Within PBEsol, Cd2SeTe in P-4m2, no. 115 is found to have a mean atomic volume of 31.1 Å3/atom.

Na2O6BrCl in Cm, no. 8 was studied in PBEsol, where its mean atomic volume equals 16.1 Å3/atom.

Zn3MoN4 in Pm, no. 6 was studied in PBEsol, where its mean atomic volume equals 12.3 Å3/atom. When Zn3MoN4 (Pmn21) is measured, the volume is 12.33 Å³/atom (295 K, diffraction).

Al3InAs4 in P-43m, no. 215 (-0.5% strain applied along the [110] axis) was studied in PBE, where its mean atomic volume equals 24.8 Å3/atom.

Within vdW-DF-cx, ferroelectric LN (initial space group R3c) is found to have a mean atomic volume of 10.7 Å3/atom. In experiments on it, the volume is 10.61 Å³/atom (293 K, diffraction).

Within LDA, CuNbO3 in R-3c, no. 167 (-3.6% strain applied along the [1-100] axis) is found to have a mean atomic volume of 10.6 Å3/atom. When unstrained CuNbO3 (C2/m) is measured, the volume is 13.54 Å³/atom (diffraction).

PtCuAl4 in Cmmm (at 6 GPa) was studied in PBEsol, where its mean atomic volume equals 15.9 Å3/atom.

NiAl2 in Fm-3m, no. 225 was studied in PBEsol, where its mean atomic volume equals 14.9 Å3/atom.

Within CHGNet 0.3.0 (machine-learned potential), CoNiGe2 in Pmc21 (-2% biaxial strain in the (100) plane) is found to have a mean atomic volume of 13.3 Å3/atom.

Hf4C3N in R-3m (+1% biaxial strain in the (0001) plane) was studied in PET-OMAD-S (machine-learned potential), where its mean atomic volume equals 12.2 Å3/atom.

Ti2TaNbRu4 in P4/mmm, no. 123 (-2% strain applied along the [110] axis) was studied in PET-OMAD-S (machine-learned potential), where its mean atomic volume equals 14.8 Å3/atom.

ZrTi2PdSi4 in Pmmm, no. 47 was studied in PBEsol, where its mean atomic volume equals 14.9 Å3/atom.